Computed values

With DFT-LDA, we obtain for the gallium sulfide Ga2S3 (C2/m) a calculated bandgap of 1.04 eV. Experiment gives Ga2S3 (Cc) a band gap of 2.8 eV.
With DFT-LDA, we obtain for K2SrTa2O7 (I4/mmm) (at 6 GPa) a calculated bandgap of 1.99 eV. In the lab, K2SrTa2O7 (I4/mmm) at ambient pressure shows a band gap of 3.8 eV (powder, diffuse reflectance).
With TPSS, we obtain for Ca2Rh3As (R-3m) (+1% biaxial strain in the (0001) plane, other dimensions held) a calculated bandgap of 0.00 eV.
Calculations on BaBePH (P3m1) with GW (G₀W₀@HSE06) yield a calculated bandgap of 2.48 eV.
Calculations on the scandium hafnium nitride ScHfN (P-6m2) with HISS+SOC yield a calculated bandgap of 0.00 eV.
Calculations on CaGaSi (Imma) with HSE yield a calculated bandgap of 0.00 eV. As measured, CaGaSi (phase not stated) has a band gap of 0 eV (a metal, no gap).
Calculations on ferroelectric orthorhombic HfO2 with CAM-B3LYP yield a calculated bandgap of 9.27 eV. In experiments on HfO2 (phase not stated), the band gap is 5.8 eV.
With HSE, we obtain for the lanthanum scandium copper oxide LaScCu2O4 (P-3m1) (lattice parameters set to YScCu2O4 values) a calculated bandgap of 3.44 eV.
Calculations on Hf2WB2 (P4/mbm) with HSE yield a calculated bandgap of 0.00 eV.
Calculations on TaNb2Si3C6 (P3m1) with vdW-DF2 yield a calculated bandgap of 0.00 eV.
Calculations on Zr3Sb (Pm-3m) (on the lattice of Ti3Sb) with HISS yield a calculated bandgap of 0.00 eV.
Calculations on the cesium lithium zirconium fluoride CsLiZrF6 (P312) with HSE yield a calculated bandgap of 9.15 eV.